First-principles data

1. rock-salt SrS (Fm-3m): PBEsol, quasi-harmonic to first order direction-averaged linear CTE at room temperature from PBEsol 13.4 ppm/K, average linear thermal expansion coefficient from 300 to 1000 K calculated with PBEsol 14.0 ppm/K, GGA-PBEsol mean Grüneisen coefficient at room temperature 1.43; vs measured: linear thermal expansion coefficient = 14 10⁻⁶/K (rock salt, 298 K)
2. β-TeI (C2/m): DFT-HSE06 calculated smallest direct gap 1.62 eV; vs measured: TeI (α, P-1): optical gap = 1.32 eV (single crystal, 300 K, allowed transition, optical absorption)
3. Sr2RuRh3 (R-3m): DFT-PBEsol density 8.74 g/cc, density of states at the Fermi energy 1.09 per eV per atom
4. ThTi2O6 (P-31m): r2SCAN+rVV10 volume per atom 12 Å^3/atom; vs measured: ThTi2O6 (C2/m): volume = 12.86 Å³/atom (diffraction)